{"compound": "Mo3ReS5Se3", "space_group": "#6", "system": "(001) plane strained biaxially by +1.5%, remaining dimensions unchanged", "method": "PBE+D3(BJ)", "mean nearest-neighbour (NN) spacing [Å]": 2.437, "min. Se–1NN distance [Å]": 2.521, "maximum first-shell bond length around selenium [Å]": 2.549}
{"compound": "4H-copper", "space_group": "#194", "system": "uniaxial strain ε = +0.5% along [11-20]", "method": "DFT-PBEsol", "lowest zone-center optical phonon frequency (negative if imaginary) [1/cm]": 79.84}
{"compound": "hexagonal InGaO3", "method": "PET-MAD-S 1.6 (machine-learned potential)", "lowest zone-center optical phonon frequency (negative if imaginary) [1/cm]": 88.34}
{"compound": "Li2TiWO6", "space_group": "#146", "system": "at 6 gigapascals", "method": "MS2", "calculated lowest direct band-gap energy E_dir [eV]": 3.843}
{"compound": "cubic PbTiO3", "space_group": "Pm-3m", "method": "hybrid DFT (HSE06)", "calculated lowest direct band-gap energy E_dir [eV]": 2.736}
{"compound": "BiSc6InN8", "space_group": "#12", "method": "SevenNet-0 (machine-learned potential)", "remark": "without LO-TO splitting", "ω_max(Γ) [1/cm]": 563}
{"compound": "Ga3AlAs4", "space_group": "#115", "system": "(001) in-plane biaxial strain of +2%", "method": "GFN1-xTB (tight binding)", "E(ε) − E(0) [meV per atom]": 4.222, "direction-averaged in-plane stress σip (positive for tension) [GPa]": 1.410}
{"compound": "TaWO5", "space_group": "#51", "method": "PET-OMat-S (machine-learned potential)", "lowest zone-center optical phonon frequency (negative if imaginary) [1/cm]": -186.7}
{"compound": "aluminium phosphide (AlP)", "space_group": "#216", "system": "at the lattice parameters of AlAs", "method": "DFT-PBE", "mean nearest-neighbour (NN) spacing [Å]": 2.482, "⟨dNN⟩ (P site, 4-fold coordination) [Å]": 2.482}
{"compound": "selenium disulfide (SeS2)", "space_group": "#5", "system": "(010) plane strained biaxially by +2%, remaining dimensions unchanged", "method": "PBE+D3(BJ)", "remark": "without LO-TO splitting", "ω_max(Γ) [1/cm]": 432}
{"compound": "In2GaAlN4", "space_group": "#6", "system": "(010) in-plane biaxial strain of +3%", "method": "DFT-PBE", "E(ε) − E(0) [meV per atom]": 22.20, "direction-averaged in-plane stress σip (positive for tension) [GPa]": 8.620}
{"compound": "magnesium orthogermanate (Mg2GeO4)", "space_group": "#164", "system": "(0001) in-plane biaxial strain of +0.5%", "method": "DFT-PBE", "remark": "doubtful", "hole effective mass mh* harmonically averaged over directions [m₀]": 4.356}
{"compound": "AuAg7InSn", "space_group": "Pm", "system": "+0.8% uniaxial strain along [001]", "method": "optB88-vdW", "calculated Eg [eV]": 0.00}
{"compound": "Rb2SrPbBr6", "space_group": "#14", "system": "uniaxial strain ε = -1.2% along [100]", "method": "DFT (LDA)", "effective mass of electrons [m₀]": 0.37}
{"compound": "silicon carbide (SiC)", "space_group": "#186", "system": "(0001) plane strained biaxially by +1.6%, remaining dimensions unchanged", "method": "DFT-PBE", "mean nearest-neighbour (NN) spacing [Å]": 1.907, "min. C–1NN distance [Å]": 1.905, "maximum first-shell bond length around carbon [Å]": 1.921}
{"compound": "Li3NbS4", "space_group": "P-43m", "method": "DFT-PBE", "calculated Eg [eV]": 2.80}
{"compound": "Nb3Si", "space_group": "#82", "lab value": "Nb3Si (Pm-3m): volume = 18.79 Å³/atom (diffraction)", "method": "SevenNet-0 (machine-learned potential)", "cell volume per atom [Å^3/atom]": 17.2}
{"compound": "1T-rhodium ditelluride", "space_group": "#164", "method": "r²SCAN+rVV10", "mean density of states in a window of roughly ±0.2 eV centred on EF [states/eV per atom]": 0.525, "mean carrier speed at the Fermi energy [10⁵ m/s]": 6.535}
{"compound": "Sn2GeSi", "space_group": "P3m1", "method": "DFT-PBEsol", "lowest zone-center optical phonon frequency (negative if imaginary) [1/cm]": 40.23}
{"compound": "Hf3ZrO8", "space_group": "#111", "system": "(001) in-plane biaxial strain of -0.75%", "method": "DFT (r2SCAN)", "cell volume per atom [Å^3/atom]": 11.0}
{"compound": "TiTaRu2", "space_group": "#123", "system": "(110) in-plane biaxial strain of +2%", "method": "DFT-PBEsol", "relative change in the (110) interplanar spacing [%]": -2.050}
{"compound": "CaB2SnO6", "space_group": "R-3", "system": "at 12 GPa", "lab value": "CaB2SnO6 (R-3) at ambient pressure: volume = 10.96 Å³/atom (diffraction)", "method": "DFT-PBEsol", "cell volume per atom [Å^3/atom]": 10.1}
{"compound": "Ti2S3Se", "space_group": "P3m1", "method": "PBE+D3(BJ)", "cell volume per atom [Å^3/atom]": 19.1}
{"compound": "Mo3Te", "space_group": "#225", "method": "DFT (LDA)", "mean density of states in a window of roughly ±0.2 eV centred on EF [states/eV per atom]": 1.353}
{"compound": "Ga5AlAs6", "space_group": "#21", "method": "DFT-PBE", "effective mass of electrons [m₀]": 0.03}
{"compound": "GaAlP2", "space_group": "#156", "method": "DFT-PBE", "C33 [GPa]": 170.6, "C44 [GPa]": 39.54, "νH": 0.244, "empirically estimated Vickers hardness [GPa]": 7.310, "longitudinal sound speed in the polycrystalline material [km/s]": 6.752, "transverse sound velocity vt of the polycrystalline aggregate [km/s]": 3.928}
{"compound": "WC-type vanadium mononitride", "space_group": "#187", "method": "DFT-PBE", "Fermi-level density of states [states/eV per atom]": 0.131}
{"compound": "TaNbSb2", "space_group": "Imm2", "method": "RPBE", "enthalpy of formation [eV/atom]": -0.02}
{"compound": "1T-platinum diselenide", "lab value": "plasma energy = 1.09 eV (in the basal plane, at 10 K, from infrared reflectivity, on a single crystal), plasma energy = 1.09 eV (in the basal plane, 10 K, Drude-Lorentz fit to infrared conductivity)", "method": "DFT (LDA)", "mean density of states in a window of roughly ±0.2 eV centred on EF [states/eV per atom]": 0.258, "free-carrier plasma energy averaged over all directions [eV]": 3.106, "ħω_p,ab [eV]": 3.207, "intraband plasma energy for polarisation parallel to the c axis [eV]": 2.895, "directionally averaged resistivity–mean free path product [10⁻¹⁶ Ω m²]": 26.14, "(ρλ)_ab [10⁻¹⁶ Ω m²]": 25.41}
{"compound": "Sc4GeTe7", "space_group": "#164", "method": "DFT (r2SCAN)", "effective mass of electrons [m₀]": 0.67}
{"compound": "PbF2", "space_group": "Fm-3m", "system": "+2.4% biaxial strain in the (001) plane, other dimensions held", "method": "vdW-DF", "E(ε) − E(0) [meV per atom]": 9.520, "direction-averaged in-plane stress σip (positive for tension) [GPa]": 3.183}
{"compound": "PbGeCTe", "system": "sheet, under an in-plane biaxial strain of +2%", "method": "DFT-PBE", "mean nearest-neighbour (NN) spacing [Å]": 2.305, "separation of the outermost nuclei along the surface normal [Å]": 5.696, "min. Pb–1NN distance [Å]": 2.430, "maximum first-shell bond length around lead [Å]": 2.430}